compound & symmetry & case & functional & average volume per atom [Å³/atom] & experiment \\
\hline
Al$_{4}$FeTh & Pmma, #51 & - & r²SCAN & 17.7 & - \\
Sc6RhTe2 & P-62m & - & r²SCAN & 22.0 & volume = 22.00 Å³/atom (diffraction) \\
SnHf$_{5}$Sr$_{24}$O$_{36}$ & P$\bar{3}$, #147 & - & r²SCAN & 15.6 & - \\
In$_{7}$Bi$_{17}$O$_{36}$ & P1, #1 & spin-paired calculation & r²SCANh & 16.2 & - \\
ordered Mg$_{1.875}$Zn$_{0.125}$C & F$\bar{4}$3m, #216 & - & r²SCANh & 13.1 & - \\
MoTiN$_{2}$ & P6$_{3}$/mmc, #194 & - & r²SCAN & 9.7 & - \\
HfMgO$_{3}$ & R$\bar{3}$, #148 & - & r²SCAN+rVV10 & 11.3 & - \\
Mg4VN4 & P-1 & - & r²SCAN+rVV10 & 11.4 & - \\
Ir$_{12}$Y$_{36}$CO$_{12}$ & P1, #1 & spin-paired calculation & r²SCAN & 20.2 & - \\
IrLa$_{2}$Ge$_{2}$ & C2/m, #12 & - & r²SCAN & 23.8 & - \\
TiGe$_{2}$O$_{6}$ & C2/c, #15 & - & r²SCAN+rVV10 & 12.7 & - \\
1T-NiTe2 & P-3m1 & - & r²SCAN+rVV10 & 22.7 & volume = 22.94 Å³/atom (diffraction) \\
In$_{5}$LiS$_{8}$ & F$\bar{4}$3m, #216 & - & r²SCAN & 22.6 & - \\
cubic CaF$_{2}$ & - & spin-paired calculation & r²SCAN & 13.4 & CaF2 (Fm-3m): volume = 13.50 Å³/atom (100 K, diffraction) \\
La$_{5}$Te$_{5}$S$_{2}$ & C2/m, #12 & - & r²SCAN+rVV10 & 33.2 & - \\
Ba3ZnAl4 & Pmmn & - & r²SCAN & 31.5 & - \\